rVV10 predicts that Sn4S6TeSe [Cm] has a volume of 26 Å³ per atom.

vdW-DF3-opt2 gives LiIO3 [P63] a volume of 13 Å³ per atom. When it is measured, the volume is 13.44 Å³/atom (diffraction).

DFT (LDA) predicts that LiNbO3-type MgTiO3 [R3c] (under biaxial strain of +1% in the (10-10) plane) has a volume of 10 Å³ per atom. Experimentally, unstrained MgTiO3 (R-3) has a volume of 10.25 Å³/atom (diffraction).

EAM (force field) gives Ta5Pt [Cmmm] a volume of 18 Å³ per atom.